Calculated properties

Within DFT-HSE06, NiHf [P2₁/m] is found to have a formation energy per atom of -0.5 eV atom⁻¹. In experiments on NiHf (Cmcm), the formation enthalpy is -96.6 kJ/mol (298 K, direct synthesis calorimetry).

Within DFT-PBEsol, AlHfPd₂ [P4/mmm] (cell parameters taken from MgHfPd₂) is found to have a DOS near EF (about ±0.2 eV) of 0.742 states/eV per atom, a ⟨vF⟩ of 4.784 10⁵ m/s, an orientationally averaged unscreened plasma frequency of 5.649 eV, an unscreened plasma energy in the basal plane of 5.742 eV, a c-axis Drude plasma frequency of 5.459 eV and a (ρλ)_avg over directions of 8.808 10⁻¹⁶ Ω m².

Sr₂Pt₂Sn [Immm] was studied in DFT-r2SCAN, where its mean atomic volume equals 25 Å³/atom.

ScHfTaO6 [P42nm] (+4.5% uniaxial strain along [100]) was studied in DFT-PBEsol, where its low-frequency dielectric constant equals 35.

MgZn₂O₃ [P3̄m1] was studied in PET-MAD-S 1.6 (machine-learned potential), where its mean atomic volume equals 10 Å³/atom.

Within rSCAN, BN [Fmm2] is found to have a theoretical VBM–CBM gap of 4.0 eV. Experiment gives BN (phase not stated) a band gap of 6.4 eV (300 K, indirect).

Within DFT-PBEsol, KAsF₆ [R3̄] (+1.5% uniaxial strain parallel to [0001]) is found to have a mean atomic volume of 15 Å³/atom. In the lab, unstrained KAsF6 (R-3) shows a volume of 14.17 Å³/atom (291 K, diffraction).

1T-VSe2 [P-3m1] (+1.6% biaxial strain in the (0001) plane) was studied in r2SCAN+D3(BJ)+SOC, where its DOS near EF (about ±0.2 eV) equals 0.549 states/eV per atom, its highest spin moment of any atom equals 1.354 μB and its maximum on-site orbital magnetic moment (absolute value) equals 0.026 μB.

Within DFT-HSE06, AuPd [P6̄m2] is found to have a theoretical VBM–CBM gap of 0.0 eV.

Within DFT-r2SCAN, BSb [P63mc] is found to have a mean atomic volume of 18 Å³/atom.

Within r2SCAN-L, TiCu2Al [P63/mmc] (remark: doubtful: it includes the strain energy of another functional's geometry) is found to have a formation energy per atom of -0.2 eV atom⁻¹.

Within DFT-r2SCAN, Zr₄NiCu [Cmmm] is found to have a ρ_calc of 7.137 g/cm^3, a mean NN distance of 2.819 Å, a lattice constant a of 4.540 Å, a unit-cell edge length b of 11.02 Å, a length of lattice vector c of 4.530 Å and a mean distance d_avg of the 8 nearest atoms from the Ni site of 2.821 Å.

Within PBEsol0, K₂InGaH₄ [Amm2] is found to have a polycrystalline shear modulus in the Voigt-Reuss-Hill approximation of 11.47 GPa, a Hill-averaged Young's modulus of 28.66 GPa, a highest zone-center phonon frequency of the computed cell of 1634 cm⁻¹, a ΔH_mix relative to KGaH₂ (Cmcm) and KInH₂ (Cmcm) of 4.614 meV/atom, a Poisson's ratio νH in the Hill approximation of 0.250 and a longitudinal sound velocity vl (polycrystalline) of 3.466 km s⁻¹.

Within PET-OMAD-S (machine-learned potential), AgHg₂GaSe₄ [I4̄2m] is found to have a mean atomic volume of 26 Å³/atom.

Ba₂ScSnO₆ [Fm3̄m] was studied in OFR2, where its mean atomic volume equals 14 Å³/atom.

Within DFT-r2SCAN, Ca₂LaBiO₆ [C2/m] is found to have a mean distance d_avg of the 6 nearest atoms from the Bi site of 2.108 Å.